First-principles data

1. Mg₂PbZrO₆ in Fm-3m: GGA-PBEsol V/N 13.9 Å³ per atom
2. ordered PbSe₀.₈₇₅Te₀.₁₂₅ in C2/m, (100) biaxial strain, ε = +1%: HSEsol calculated energy band gap 0.64 eV
3. rocksalt NaBr: GGA-PBEsol ε(0) 6.5 [experimental value: static permittivity 6.28]
4. beta-quartz GeO₂, under 6 GPa: HSEsol calculated energy band gap 5.01 eV [experimental value: GeO2 (rutile, P42/mnm) at ambient pressure: band gap 4.6 eV (single crystal, spectroscopic ellipsometry)]
5. CdPbSe2 in P4/mmm: r2SCAN+rVV10 (remark: doubtful: it includes the strain energy of another functional's geometry) formation energy from the elements -0.60 eV atom⁻¹
6. CdIn₂Se₂Te₂ in C2, uniaxial strain ε = +3% along [100]: GGA-PBE a 8.913 Å, unit-cell edge length b 11.90 Å, lattice parameter c 6.289 Å, calculated density 5.258 g/cm^3, mean nearest-neighbor separation 2.715 Å, shortest Te–X distance (X in the first shell) 2.826 Å
7. FePtPdNi in Pmmm: GGA-PBEsol a 3.620 Å, unit-cell edge length b 3.787 Å, lattice parameter c 3.807 Å, calculated density 13.24 g/cm^3, mean nearest-neighbor separation 2.619 Å, shortest Fe–X distance (X in the first shell) 2.619 Å
8. In₃AlAsSb₃ in Pmm2: PET-OMAD-S (machine-learned potential) formation energy from the elements -0.11 eV atom⁻¹
9. NiB in Pnma: LAK calculated energy band gap 0.00 eV [experimental value: NiB (Cmcm): band gap 0 eV (metallic, no gap)]
10. HfVN₂ in P4/mmm: GGA-PBEsol average DOS within approximately ±0.2 eV of the Fermi level 0.720 states/eV per atom, avg. Fermi velocity vF 4.056 10⁵ m/s
11. NbH in I4/mmm: GGA-PBEsol V/N 9.8 Å³ per atom
12. KPtFeF₅ in Imma: PBE+U formation energy from the elements -2.27 eV atom⁻¹
13. sodalite-type MgO: GGA-PBE calculated energy band gap 3.03 eV [experimental value: MgO (rock-salt, Fm-3m): band gap 7.8 eV (approximate)]
14. CoCu in P6₃/mmc: SevenNet-0 (machine-learned potential) minimum optical phonon frequency ω_min at the Γ point (imaginary modes negative) 72.23 cm-1
15. chalcopyrite CdGeAs₂, (001) in-plane biaxial strain of +1.5%, no out-of-plane cell relaxation: MACE-MPA-0 (machine-learned potential) minimum optical phonon frequency ω_min at the Γ point (imaginary modes negative) 41.75 cm-1
16. rutile VO₂: rev-vdW-DF2 average DOS within approximately ±0.2 eV of the Fermi level 0.519 states/eV per atom, spin polarisation in the vicinity of the Fermi level 89.47 %, largest single-site spin moment (m_max) 1.026 μ_B
17. NbW₂MoS₈ in Pmm2, (010) biaxial strain, ε = +1%: r2SCAN+rVV10 calculated energy band gap 0.00 eV
18. GeSe, sheet, isotropic in-plane strain of -3%: r²SCAN E_vac − E_CBM 3.18 eV
19. FeCoNi in P3m1, under +2.4% shear between [0001] and [1-100]: r²SCAN average DOS within approximately ±0.2 eV of the Fermi level 0.914 states/eV per atom, avg. Fermi velocity vF 3.196 10⁵ m/s, spin polarisation in the vicinity of the Fermi level -70.34 %, largest single-site spin moment (m_max) 2.892 μ_B
20. ordered WSe₁.₂₅Te₀.₇₅ in Pm: GGA-PBEsol calculated lowest direct band-gap energy E_dir 1.041 eV
21. CaMg₁₄Ta in P-6m2: GGA-PBEsol minimum optical phonon frequency ω_min at the Γ point (imaginary modes negative) 65.54 cm-1
22. TiVO₄ in Pc, (001) biaxial strain, ε = +0.75%: GGA-PBE average DOS within approximately ±0.4 eV of the Fermi level 0.340 states/eV per atom, spin polarisation in the vicinity of the Fermi level 89.83 %, largest single-site spin moment (m_max) 0.969 μ_B, energy relative to the unstrained structure 0.867 meV/atom, average in-plane normal stress (+ tensile, − compressive) 2.189 GPa
23. Ag₂InSn in Cmmm, (010) biaxial strain, ε = +2%: r2SCAN+rVV10 avg. Fermi velocity vF 11.43 10⁵ m/s
24. Mg₂Bi in P6/mmm: PBE+D3(BJ)+SOC (remark: doubtful: it includes the strain energy of another functional's geometry) formation energy from the elements 0.06 eV atom⁻¹